Formula; Symmetry; System; Method; Result; experimental value
PdNiGa2 intermetallic; P4/mmm; -; r2SCAN meta-GGA; "basal-plane ρλ 7.923 10⁻¹⁶ Ω m²; ρλ figure of merit for c-axis transport 8.758 10⁻¹⁶ Ω m²"; -
LiBaScP2; I-4m2; -; r2SCAN meta-GGA; E_f -1.31 eV/atom; -
HfZnAl2 intermetallic; I4/mmm; in the TaZnAl2 lattice; r2SCAN meta-GGA; "density of states within about 0.2 eV of the Fermi energy 0.576 states/eV per atom; average Fermi velocity 5.306 10⁵ m/s; direction-averaged Drude plasma frequency 5.760 eV; Drude plasma frequency for light polarized in the basal plane 5.744 eV; Drude plasma frequency for light polarized along c 5.792 eV; ρ_0λ averaged over transport directions 9.472 10⁻¹⁶ Ω m²"; -
SrRh3Sn2 intermetallic; P6mm; -; SOGGA; E_f -0.56 eV/atom; -
lead oxide PbO2; Pnnm; 1.5 GPa; HSE06 hybrid DFT; computed bandgap 0.37 eV; PbO2 (β, P42/mnm) at ambient pressure: optical gap = 1.7 eV
manganese cadmium germanide Mn2CdGe; I4mm; -; AM05; "density of states within about 0.2 eV of the Fermi energy 0.594 states/eV per atom; average Fermi velocity 2.240 10⁵ m/s"; -
Ba2BiTaO6; C2/m; +1% uniaxial strain along [001]; optB86b-vdW; computed minimum vertical band gap 2.495 eV; Ba2BiTaO6 (R-3): band gap = 3.2 eV (film, 40 nm, optical absorption)
Bi12SnO20; I23; -3.6% uniaxial strain along [111]; r2SCAN meta-GGA; "lattice parameter along the a axis 10.22 Å; ρ_calc 9.173 g/cm³; mean distance to the closest neighbouring atom 2.078 Å; shortest O–neighbor distance in the first coordination shell 1.956 Å; first-shell O bond distance (max.) 2.260 Å; strain averaged over the two transverse directions 1.224 %"; -